## W6ZnSiS6 (P-6)
PET-OMAD-S (machine-learned potential) results
volume: 16.5 Å3/atom

## Ag3 Na1 S2 (Fd-3m, no. 227)
MACE-MPA-0 (machine-learned potential) results
volume: 20.3 Å3/atom
experiment: volume 19.66 Å³/atom (diffraction)